DFT results

Sn$_4$ZnTe$_5$ (R$\bar{3}$m)
functional: PBEsol
density of states N(E) averaged over approximately E$_F$ ± 0.2 eV: 0.156 states/eV per atom

LiCd$_2$GaSe$_4$ (I$\bar{4}$)
functional: PBEsol
harmonic mean of the directional hole effective masses: 0.336 m₀
arithmetic mean of the Voigt and Reuss shear moduli: 16.40 GPa
Hill-averaged Young's modulus: 43.82 GPa
elastic stiffness constant C$_{11}$: 58.59 GPa
elastic stiffness constant C$_{12}$: 39.37 GPa

TiTa$_4$Re$_5$ (P4/mmm)
functional: r²SCAN
remark: doubtful
elastic stiffness constant C$_{33}$: 493.9 GPa

Ni$_2$AgCu$_2$ (I4mm)
functional: PBEsol
mean atomic volume: 12.0 Å³ per atom

γ-ZrH, +1.6% biaxial strain in the (001) plane
functional: rSCAN
mean atomic volume: 13.3 Å³ per atom
measured: unstrained ZrH (P42/mmc): volume 13.01 Å³/atom (diffraction)

Fe$_4$CoNi$_2$ (Fmm2)
functional: N12
net magnetic moment μ: 1.79 μ_B/atom

PdGa$_5$ (I4/mcm)
functional: PBEsol
density of states N(E) averaged over approximately E$_F$ ± 0.4 eV: 0.261 states/eV per atom

Rb$_2$KNF$_6$ (Fm$\bar{3}$m)
functional: r²SCAN
mean atomic volume: 15.8 Å³ per atom

VCrB$_4$ (Pmma), on the lattice of VWB4
functional: HSE12s
net magnetic moment μ: 0.48 μ_B/atom

Sc$_4$IrCu$_2$Zn (R$\bar{3}$m)
functional: PBEsol
density of states N(E) averaged over approximately E$_F$ ± 0.2 eV: 0.681 states/eV per atom

NbCoCu4 (F-43m), -1.5% biaxial strain in the (001) plane
functional: PBEsol
remark: doubtful: the average over energy may be far from the value at the Fermi level itself, and can even change the other way
density of states N(E) averaged over approximately E$_F$ ± 0.2 eV: 0.413 states/eV per atom

AgAuNiSn (P3m1), at 5 GPa
functional: PBEsol
remark: doubtful
mean magnitude of the group velocity on the Fermi surface: 5.884 10⁵ m/s